We ran vdW-DF2 on Ru2MnGe (space group Fm-3m) and found that its volume is 14.6 Å³ per atom. We ran PBE0 on chalcopyrite GaCuTe2 and found that its volume is 27.6 Å³ per atom. When β-LiAl (space group Fd-3m) is calculated with vdW-DF2, the volume is 16.4 Å³ per atom. When ReB2 (P63/mmc) is measured, the volume is 9.08 Å³/atom (diffraction). When hexagonal ReB2 (space group #194) is calculated with vdW-DF-cx, the volume is 9.1 Å³ per atom. Experimentally, Re3B (Cmcm) has a volume of 12.21 Å³/atom (diffraction). We ran HSE06+D3 on rhenium boride (Re3B) (space group #63) and found that its volume is 11.9 Å³ per atom. Measurements on ZnSb (Pbca) find a volume of 24.41 Å³/atom (diffraction). We ran vdW-DF-cx on orthorhombic ZnSb (space group #61) and found that its volume is 24.0 Å³ per atom. Experimentally, Co4Nb2O9 (P-3c1) has a volume of 10.96 Å³/atom (diffraction). When Co4Nb2O9 (space group P-3c1) is calculated with RPBE, the volume is 11.3 Å³ per atom. In experiments on Pd2Ga (Pnma), the volume is 14.43 Å³/atom (295 K, diffraction). We ran r2SCAN meta-GGA on Pd2Ga intermetallic (space group #62) and found that its volume is 14.7 Å³ per atom.